Computed values

At the LDA+SOC level, Pd2Cu (space group P6_3/mmc, #194) shows a density of states N(E) averaged over approximately EF ± 0.2 eV of 1.092 states/eV per atom.

Experimentally, Fe2B (I4/mcm) has an ordered moment of 1.9 μB (tetragonal CuAl2-type, for Fe). According to HISS, tetragonal Fe2B (space group I4/mcm, #140) has a density of states N(E) averaged over approximately EF ± 0.2 eV of 0.228 states/eV per atom, a spin polarization around the Fermi energy of 3.58 % and a highest spin magnetic moment among all atomic sites of 2.907 Bohr magnetons.

According to SCAN+rVV10, trigonal BaSi2 (space group P-3m1) (-0.75% biaxial strain in the (11-20) plane) has a density of states N(E) averaged over approximately EF ± 0.2 eV of 0.281 states/eV per atom and an average Fermi velocity of 5.733 10⁵ m/s.

According to DFT (PBEsol), BaAuSi2Ge (space group I4mm) has a density of states N(E) averaged over approximately EF ± 0.2 eV of 0.234 states/eV per atom, a VRH shear modulus G of 44.69 GPa, a Hill-averaged Young's modulus of 112.8 GPa, an elastic modulus C11 of 127.5 GPa, an elastic modulus C12 of 70.97 GPa and an elastic modulus C13 of 47.25 GPa.

According to HISS, L12 HfIr3 (+2.25% shear strain between [001] and [110]) has a density of states N(E) averaged over approximately EF ± 0.2 eV of 0.412 states/eV per atom, an average Fermi velocity of 6.638 10⁵ m/s, an energy relative to the unstrained structure of 6.035 meV/atom and a tangential stress of 5.639 GPa.

According to HSE06 hybrid DFT, RuPt (space group Pm-3m, #221) has a density of states N(E) averaged over approximately EF ± 0.2 eV of 0.854 states/eV per atom and an average Fermi velocity of 6.289 10⁵ m/s.

According to r2SCAN+SOC, CaAu2Ge2 (space group I4/mmm, #139) has a density of states N(E) averaged over approximately EF ± 0.2 eV of 0.287 states/eV per atom.

According to rev-vdW-DF2, AlSe (space group P6_3/mmc, #194) has a density of states N(E) averaged over approximately EF ± 0.2 eV of 0.334 states/eV per atom, an average Fermi velocity of 7.095 10⁵ m/s and a structural energy difference relative to the R3m form of 289.8 meV/atom.

According to r2SCAN meta-GGA, CuGeSiP3 (space group Cm, #8) has a density of states N(E) averaged over approximately EF ± 0.2 eV of 0.049 states/eV per atom.

According to DFT-LDA, MgSn4Se5 (space group R-3m) has a density of states N(E) averaged over approximately EF ± 0.2 eV of 0.032 states/eV per atom.

At the DFT (PBEsol) level, NbMo3 (space group P4/mmm, #123) shows a density of states N(E) averaged over approximately EF ± 0.2 eV of 0.540 states/eV per atom, a VRH shear modulus G of 112.7 GPa, a Hill-averaged Young's modulus of 294.9 GPa, an elastic modulus C11 of 458.9 GPa, an elastic modulus C12 of 157.4 GPa and an elastic modulus C13 of 155.0 GPa.

According to HSE12s, TaZrV2N4 (space group Pmm2, #25) has a density of states N(E) averaged over approximately EF ± 0.2 eV of 0.382 states/eV per atom.

According to r2SCAN meta-GGA, Hf5Cd (space group P4/mmm, #123) (-1% uniaxial strain along [100]) has a density of states N(E) averaged over approximately EF ± 0.2 eV of 1.062 states/eV per atom, an energy relative to the unstrained structure of 0.674 meV/atom and a uniaxial tensile stress (negative in compression) of -1.115 GPa.

According to HISS+SOC, Hf3Zr (space group Pmm2) has a density of states N(E) averaged over approximately EF ± 0.2 eV of 0.445 states/eV per atom and an average Fermi velocity of 5.822 10⁵ m/s.

At the HSE06 hybrid DFT level, BaPdCdGa (space group R3m, #160) (on the lattice of BaPdInGa) shows a density of states N(E) averaged over approximately EF ± 0.2 eV of 0.481 states/eV per atom and an average Fermi velocity of 6.133 10⁵ m/s.

At the r2SCAN meta-GGA level, Co2RhAl3 (space group Cmmm, #65) (on the lattice of Ru2RhAl3) shows a density of states N(E) averaged over approximately EF ± 0.2 eV of 0.463 states/eV per atom.

According to EV93, MoVC2 (space group P6_3/mmc, #194) has a density of states N(E) averaged over approximately EF ± 0.2 eV of 0.755 states/eV per atom.

At the SCAN+rVV10 level, Zr4ZnSiC2 (space group P-6m2) shows a density of states N(E) averaged over approximately EF ± 0.2 eV of 0.533 states/eV per atom.

At the PBEsol+SOC level, HfAu3S4 (space group P-43m, #215) shows a density of states N(E) averaged over approximately EF ± 0.2 eV of 0.757 states/eV per atom.

According to HSE06 hybrid DFT, WVPd4 (space group P4/mmm, #123) has a density of states N(E) averaged over approximately EF ± 0.2 eV of 0.668 states/eV per atom.

According to LDA (VWN), Pt2Mo-type VNi2 (space group Immm, #71) (+1% uniaxial strain along [001]) has a density of states N(E) averaged over approximately EF ± 0.2 eV of 0.866 states/eV per atom and an average Fermi velocity of 3.436 10⁵ m/s.

At the LDA (VWN) level, Au6In (space group P4/mmm, #123) (on the lattice of Au6Ag) shows a density of states N(E) averaged over approximately EF ± 0.2 eV of 0.320 states/eV per atom.

At the r2SCAN meta-GGA level, Hf2RuAu (space group Fm-3m) shows a density of states N(E) averaged over approximately EF ± 0.2 eV of 0.737 states/eV per atom and an average Fermi velocity of 4.925 10⁵ m/s.

According to r2SCAN meta-GGA, In2AlGaTe4 (space group I-42m) has a density of states N(E) averaged over approximately EF ± 0.2 eV of 0.140 states/eV per atom.